cubic Ni2GeO4 [Fd-3m], substitutional Ta on the Ni site (Ta_Ni), site fraction 1/8 / DFT (r2SCAN) / calculated widest DOS gap near the Fermi level E_F: 0.954 eV / calculated E_LUMO − E_HOMO: 0.000 eV
tetragonal Mg6In2N [P4/mmm], neutral Ne interstitial defect (Ne_i), 36-atom host supercell / DFT (r2SCAN) / electronic DOS in a window of about ±0.4 eV centered on the Fermi energy: 0.299 states/eV per atom
trigonal BiGaTeO6 [P312] / DFT (r2SCAN) / calculated widest DOS gap near the Fermi level E_F: 2.837 eV / calculated E_LUMO − E_HOMO: 2.837 eV; vs measured: band gap = 3.49 eV (298 K, UV-vis diffuse reflectance)
hexagonal Sr3NiAl3Ge2 [P-62m] / MACE-MPA-0 (machine-learned potential) / single-crystal elastic constant C44: 46.33 GPa / Poisson's ratio ν_H in the Hill approximation: 0.253
tetragonal ScRh2CoB [P4/mmm] / DFT (r2SCAN) / length of lattice vector a: 4.090 Å / c lattice constant: 3.890 Å
monoclinic VWSiC3 [Cm] / BEEF-vdW / electronic DOS in a window of about ±0.4 eV centered on the Fermi energy: 0.446 states/eV per atom
monoclinic HgMg2TeSSe [Pm] / DFT (PBEsol) / enthalpy of mixing ΔH_mix from the P3m1 end members HgMg2S2Se and HgMg2Te2Se: 11.42 meV/atom
(110) monoclinic Nb2RuTe4 surface [C2/m], 10.6 Å thin film / hybrid DFT (HSE06) (remark: doubtful) / calculated E_g: 0.40 eV
rhombohedral Rb2K2ZnP2 [R3m] / DFT (PBEsol) / polycrystalline longitudinal elastic wave velocity v_l: 3.315 km/s / transverse acoustic velocity v_T in polycrystalline form: 1.773 km/s / Debye temperature from elastic constants: 179.7 K
tetragonal MgZr2Pd9 [P4/mmm], neutral antisite Zr on the Pd sublattice (Zr_Pd) (site 3 of 4), 24-atom host supercell / r2SCAN+SOC / electronic DOS in a window of about ±0.4 eV centered on the Fermi energy: 0.422 states/eV per atom
tetragonal AgCu2 [I4/mmm], neutral Ag monovacancy (V_Ag), supercell size: 27 atoms, chemical potential limit: Cu-rich / PET-OMat-S (machine-learned potential) / formation enthalpy: 1.16 eV
orthorhombic Sr5Au2Ga [Fmmm] / HISS / electronic DOS in a window of about ±0.4 eV centered on the Fermi energy: 0.591 states/eV per atom